* GeSiN2O (No. 8): r2SCAN meta-GGA calculated smallest direct gap 4.545 eV
* BiInGa2O6 (No. 164): HSEsol calculated band gap 1.97 eV
* Sn2CGe (No. 156), +1% uniaxial deformation along [0001]: DFT (PBEsol) density of states within about 0.2 eV of the Fermi level 0.255 states/eV per atom, mean Fermi velocity 4.007 10⁵ m/s
* InGa2AlO6 (R3), +3% uniaxial strain along [1-100]: DFT (PBEsol) mean electron effective mass 0.24 m_e
* rock-salt ZrN (Fm-3m): DFT (PBE) volume 12.2 Å³/atom; vs experiment: volume = 11.99 Å³/atom (diffraction)
* anatase titanium(IV) oxide (No. 141): DFT (PBEsol) static dielectric constant 48.6; vs experiment: static permittivity = 30 (anatase)
* Sn3P2 (No. 224), in the Zn3P2 lattice: r2SCAN meta-GGA mean distance to the nearest neighbour 2.445 Å, mean distance from the Sn site to its 4 nearest neighbours 2.445 Å
* Nb2WMo2 (No. 139), -4.5% uniaxial deformation along [100]: DFT (PBEsol) density of states within about 0.2 eV of the Fermi level 0.543 states/eV per atom
* As4Se4BrClI2, atomically thin sheet: HSEsol calculated smallest direct gap 2.049 eV
* Fe6GaAs (No. 187), spin polarisation off: DFT (PBEsol) (remark: doubtful: it includes the strain energy of another functional's geometry) energy relative to the ferromagnetic start 227.3 meV per Fe atom
* Li5InP (No. 123): DFT (PBE) (remark: without LO-TO splitting) highest zone-center phonon frequency 453 cm-1
* HfReSe4 (No. 10): PBE+D3(BJ) density of states within about 0.2 eV of the Fermi level 0.514 states/eV per atom
* Cd4Zn2SeS5 (No. 156): MACE-MPA-0+D3(BJ) (machine-learned potential) (remark: without LO-TO splitting) highest zone-center phonon frequency 320 cm-1
* TiNb2CN2 (I4mm): r2SCAN meta-GGA density of states within about 0.2 eV of the Fermi level 0.385 states/eV per atom
* ordered Hf0.25Zr0.75Se2 (No. 215): PET-OMAD-S (machine-learned potential) volume 23.3 Å³/atom
* ordered Ge0.75Si0.25 (No. 187), -1.5% uniaxial deformation along [0001]: Tersoff (force field) (remark: without LO-TO splitting) highest zone-center phonon frequency 438 cm-1
* OsCoSi4 (Cmce): DFT (PBE) lattice constant a 10.30 Å, lattice constant b 7.966 Å, lattice constant c 8.058 Å
* ordered Mo0.5W0.5S3 (No. 99): DFT (PBE) volume 32.9 Å³/atom
* AgWO3 (No. 221): DFT (PBEsol) shear modulus (Hill average) 59.90 GPa, Young's modulus (Hill average) 166.1 GPa, elastic constant C11 472.6 GPa, elastic constant C12 128.6 GPa, elastic constant C44 24.01 GPa, Poisson's ratio (Hill average) 0.386
* ordered CdS0.6Se0.4 (No. 160), biaxial ε∥ = +1%, (0001) plane: DFT (PBEsol) mean electron effective mass 0.08 m_e
* Mg2AsBr (R3m): PBE+D3(BJ) lowest optical phonon at the zone centre (negative if imaginary) 47.01 cm⁻¹
* Ti4S2Se3Te3 (No. 156): rVV10 density of states within about 0.4 eV of the Fermi level 0.721 states/eV per atom
* MoP (molybdenum monophosphide) (No. 194), -3% uniaxial deformation along [1-100]: r2SCAN meta-GGA volume 14.2 Å³/atom; vs experiment: unstrained MoP (P-6m2): volume = 14.35 Å³/atom (diffraction)
* Rb2PbCdI6 (No. 123): DFT (PBEsol) density 4.637 g/cm³, mean distance to the nearest neighbour 3.196 Å, lattice constant a 6.125 Å, lattice constant c 11.95 Å, mean distance from the I site to its first shell of neighbours 3.017 Å
* CsKAgLaCl6 (No. 216): r2SCAN+rVV10 volume 31.8 Å³/atom
* Zr2SSe2Te (Cm): vdW-DF-C09 formation energy -1.41 eV/atom
* BaAlGeH (P3m1), -2.25% uniaxial strain along [0001], other dimensions held: DFT (PBEsol) lowest optical phonon at the zone centre (negative if imaginary) 113.0 cm⁻¹
* GaBN2 (No. 156), biaxial ε∥ = +0.8%, (0001) plane: r2SCAN meta-GGA lattice constant a 2.909 Å, lattice constant c 14.34 Å, density 5.147 g/cm³, mean distance to the nearest neighbour 1.672 Å, shortest distance from B to its first shell of neighbours 1.501 Å, longest distance from B to its first shell of neighbours 1.532 Å
* SrFe2P2 (No. 139): DFT (PBEsol) density 5.470 g/cm³, mean distance to the nearest neighbour 2.374 Å, lattice constant a 3.780 Å, lattice constant c 11.10 Å, mean distance from the Sr site to its 22 nearest neighbours 3.410 Å; vs experiment: a = 3.825, c = 11.612 Å (crystal structure determination)
* MgCdTe2 (P3m1): DFT-LDA calculated band gap 1.15 eV
* SnSSe, sheet, +0.8% biaxial strain in its plane: DFT (PBEsol) hole mass (harmonic mean over directions) 0.359 m_e, energy relative to the unstrained cell 1.101 meV/atom, mean in-plane stress, positive in tension 0.668 N/m
* TaW2 (No. 69): LAK density of states within about 0.2 eV of the Fermi level 0.455 states/eV per atom, mean Fermi velocity 7.162 10⁵ m/s